{"formula": "Hf1 O5 W1", "sg": "Pm", "case": "+2.4% uniaxial strain along [001]", "xc": "DFT (PBEsol)", "volume [Å³/atom]": 13.8}
{"formula": "As1 Ga4 P1 Sb2", "sg": "Cm", "case": "-3% biaxial strain in the (001) plane", "xc": "DFT (PBE)", "volume [Å³/atom]": 24.9}
{"formula": "ordered GeSe0.5Te0.5", "sg": "P4/mmm", "case": "at 1.5 GPa", "xc": "DFT (r2SCAN)", "volume [Å³/atom]": 23.9}
{"formula": "As1 Ca3 Sb1", "sg": "Pm-3m", "xc": "DFT (PBEsol)", "volume [Å³/atom]": 31.9}
{"formula": "Fe3 Ni8 Pt1", "sg": "Pmmm", "case": "+1.5% biaxial strain in the (001) plane", "xc": "EAM (force field)", "volume [Å³/atom]": 11.3}
{"formula": "ZnTe", "sg": "F-43m", "xc": "bond-order (force field)", "volume [Å³/atom]": 27.4, "observed": "volume 28.22 Å³/atom (diffraction)"}
{"formula": "wurtzite MgTe", "sg": "P63mc", "case": "at 1.5 GPa", "xc": "PBE+SOC", "volume [Å³/atom]": 33.1, "observed": "MgTe (P63mc) at ambient pressure: volume 33.00 Å³/atom (diffraction)"}
{"formula": "Hf1 O6 Sr2 Zr1", "sg": "P4/mbm", "case": "-2.4% biaxial strain in the (001) plane", "xc": "DFT (PBE)", "volume [Å³/atom]": 13.6}